First-principles data

compound & space group & measured & functional & remark & volume [A^3/atom] \\
\hline
AuPt & P6̄m2 & - & EAM (force field) & doubtful: it relaxed to a cell whose proportions differ from the given one's by over 8% & 17.1 \\
AlGaNP & P3m1 & - & LDA & - & 14.6 \\
ilmenite potassium metaantimonate & - & volume = 15.11 Å³/atom (diffraction) & GGA-PBE & - & 16.1 \\
Ga₂In₂TeS₃ & R3m & - & MACE-MPA-0+D3(BJ) (machine-learned potential) & - & 25.6 \\
Pd5Pt3 & I4/mmm & - & GGA-PBEsol & - & 14.7 \\
Sn₂La & Cmmm & - & GGA-PBEsol & - & 27.8 \\
Li & Fm-3m & volume = 21.35 Å³/atom (diffraction) & SevenNet-0 (machine-learned potential) & - & 20.2 \\
ZrRuP & Pnma & - & GGA-PBEsol & - & 15.0 \\
Al₂CuCo & Pmn2₁ & - & PET-OMat-S (machine-learned potential) & - & 12.6 \\
PtSn4 & Ccce & volume = 23.39 Å³/atom (diffraction) & r²SCAN & - & 23.9 \\
TiV₂Hf₂N₅ & Immm & - & PET-OMat-S (machine-learned potential) & - & 10.3 \\
AgNaH₂F₄ & C2/m & - & SevenNet-0 (machine-learned potential) & - & 13.4 \\